Simulation summary

crystal; symmetry; system; theory; result; lab value
silver mercury selenide (Ag2HgSe4); #88; -; optB88-vdW; bulk modulus 37 GPa; -
lithium scandium lead oxide (LiScPb2O6); #146; -; PBEsol; volume 12.5 Å³ per atom; -
RuSn2 intermetallic; #140; -; r²SCAN; volume 19.6 Å³ per atom; volume 19.37 Å³/atom (diffraction)
RbLi2PSeS3; #8; -; r²SCAN; formation energy -1.09 eV per atom; -
Sc2AlN3; I4/mmm; +1% biaxial strain in the (001) plane; HSE06; volume 10.6 Å³ per atom; -
BiIn4Sb3S12; #6; -; PBEsol; formation energy -0.47 eV per atom; -
InAlP2; P-4m2; -; LDA+SOC; theoretical smallest direct gap 1.244 eV; In0.5Al0.5P (zincblende random alloy, F-43m): smallest direct gap 2.6 eV (film, low-temperature optical absorption)
orthorhombic GeS; #62; +4.5% [010]/[100] shear strain; rVV10; theoretical smallest direct gap 1.334 eV; unstrained GeS (Pnma): smallest direct gap 1.7 eV (single crystal, 20 K, photoreflectance)
Ga2Na2OSe3; #5; +0.5% axial strain in the [010] direction; PBEsol; theoretical smallest direct gap 1.895 eV; -
Pt3Cd intermetallic; #221; in the unit cell of Pt3In; HISS+SOC; theoretical band gap 0.00 eV; -
Rb2VBr4I2; C2/m; -; PBEsol+SOC; magnetic moment 0.12 μB per atom; -
CuCeOSe; #129; -; PBEsol+SOC; "density of states within about 0.2 eV of the Fermi level 1.479 states/eV per atom; largest spin moment on one atom 0.832 μB; largest orbital moment on one atom, in size 0.780 μB"; -